DFT results

Q: What does DFT (LDA) give for a sheet of Ti2PbBiO6 [R3] (1 layer) (remark: doubtful)?
A: The vacuum work function is 2.50 eV.

Task: estimate the DFT-r2SCAN result for a 2D sheet of CoPd₅I₂ [I4/mmm, #139] (N = 2 layers).
Answer: vacuum work function 4.84 eV

Q: What does WC give for TiPtSi₂(010) surface [P2₁/m, #11] (thickness t = 7.4 Å)?
A: The vacuum work function is 4.46 eV.

Task: estimate the DFT-PBE result for a (110) film of Ni2ZnGa (about 8 Å thick, with Si for the outermost Ga).
Answer: vacuum work function 4.77 eV

Q: What does DFT-r2SCAN give for HfTi₂(100) surface [C2/m, #12] (thickness t = 21.2 Å)?
A: The vacuum work function is 3.42 eV.

Q: What does DFT-PBEsol give for BaNiS₂(100) surface [P4/nmm, #129] (thickness t = 10.8 Å)?
A: The vacuum work function is 3.94 eV.

Task: estimate the DFT-PBE result for Al₂MnCu(110) surface [P4/mmm, #123] (thickness t = 8.0 Å).
Answer: vacuum work function 4.59 eV

Q: What does DFT-r2SCAN give for lithium incorporated on the iron sublattice in a sheet of FeS (25% Li-doped) (remark: doubtful)?
A: The vacuum work function is 5.03 eV.

Q: What does DFT-PBEsol give for HfTiGe₂(010) surface [Amm2, #38] (thickness t = 5.7 Å)?
A: The vacuum work function is 4.10 eV.

Task: estimate the PBEsol+SOC result for a (0001) surface slab of Ru (≈9 Å thick, Ru → Mo substitution at the outermost Ru sites).
Answer: vacuum work function 5.04 eV

Q: What does DFT-PBEsol give for Y₂Ni₂Ge(100) surface [Immm, #71] (thickness t = 6.1 Å)?
A: The vacuum work function is 3.53 eV.

Q: What does r2SCAN+D3(BJ)-ATM give for a 2D sheet of MoReS₄ [C2/m, #12] (N = 3 layers)?
A: The vacuum work function is 4.57 eV.

Q: What does DFT-r2SCAN give for a 2D sheet of SnMoS₄ [Cm, #8] (N = 2 layers)?
A: The vacuum work function is 6.07 eV.

Task: estimate the DFT (LDA) result for the (010) surface of TiAl2 [Cmmm] (12.1 Å film).
Answer: vacuum work function 4.16 eV

Q: What does DFT-PBEsol give for the (110) surface of B2 NiAl [Pm-3m] (16.2 Å film)?
A: The vacuum work function is 4.86 eV.
Experimentally, it has a work function of 4.8 eV (single crystal, (110) face).

Q: What does DFT-PBE give for NbTe₄(110) surface [P4/mcc, #124] (thickness t = 18.4 Å)?
A: The vacuum work function is 3.88 eV.

Task: estimate the vdW-DF-cx result for IrCuAl₄(100) surface [I422, #97] (thickness t = 12.1 Å).
Answer: vacuum work function 4.16 eV

Q: What does DFT-PBEsol give for L12 Au₃Ag(111) surface [Pm3̄m, #221] (thickness t = 7.0 Å)?
A: The vacuum work function is 5.15 eV.

Q: What does DFT-PBEsol give for Cu₂PdSn(010) surface [P2₁/m, #11] (thickness t = 8.8 Å)?
A: The vacuum work function is 4.71 eV.

Q: What does SCAN give for the (0001) surface of hcp Cd [P63/mmc] (5.6 Å film) (remark: doubtful: the k-mesh, or the interpolation on it, may be too coarse)?
A: The vacuum work function is 4.16 eV.
Experiment gives Cd (P63/mmc) a work function of 3.94 eV (photoelectric).

Q: What does DFT-PBEsol give for Ti(110) surface [Fm3̄m, #225] (thickness t = 12.9 Å)?
A: The vacuum work function is 3.39 eV.
Experimentally, Ti (P63/mmc) has a work function of 4.33 eV (approximate).

Task: estimate the DFT-PBE result for Au₃In₂Bi(010) surface [C2/m, #12] (thickness t = 5.4 Å).
Answer: vacuum work function 4.21 eV

Q: What does DFT-PBEsol give for SrCo₂P₂(101) surface [I4/mmm, #139] (thickness t = 3.5 Å)?
A: The vacuum work function is 4.60 eV.

Task: estimate the DFT-r2SCAN result for CoPtGeSi(010) surface [Pmc2₁, #26] (thickness t = 12.1 Å).
Answer: vacuum work function 4.65 eV

Q: What does DFT-r2SCAN give for TiMo₂S₄(010) surface [C2/m, #12] (thickness t = 6.3 Å)?
A: The vacuum work function is 4.73 eV.

Task: estimate the DFT-PBEsol result for Ni₂CuAl₃(010) surface [Cmmm, #65] (thickness t = 6.1 Å).
Answer: vacuum work function 4.71 eV

Task: estimate the PW91 result for a (010) surface slab of CoNiSi₂ (~12 Å thick, indexed on the ordered crystal's axes).
Answer: vacuum work function 3.90 eV

Task: estimate the DFT (LDA) result for silicon incorporated on the indium sublattice in a sheet of InSe (sublattice concentration 1/18) (remark: doubtful).
Answer: vacuum work function 4.28 eV

Task: estimate the DFT-PBE result for InAuSb₂(112̄0) surface [R3m, #160] (thickness t = 9.0 Å).
Answer: vacuum work function 4.66 eV

Task: estimate the DFT-r2SCAN result for the (010) surface of TaAsP [C2/m] (5.0 Å film).
Answer: vacuum work function 4.68 eV

Q: What does WC give for rock-salt SnAs(001) surface (thickness t = 14.3 Å)?
A: The vacuum work function is 4.26 eV.

Task: estimate the WC result for a (0001) surface slab of Zn (≈7 Å thick, Zn → Al substitution at the outermost Zn sites).
Answer: vacuum work function 3.71 eV